First-principles data

tetragonal Ga2MgSe4 (I-42m, #121)
functional: hybrid DFT (HSE06)
theoretical Eg (direct): 2.21 eV
lab value: Ga2MgSe4 (defect chalcopyrite-like, tetragonal, I-4): band gap = 2.96 eV (powder, 300 K, UV-Vis-NIR diffuse reflectance)

Ca2YF7 (C2)
functional: hybrid DFT (HSE06)
theoretical Eg (direct): 9.42 eV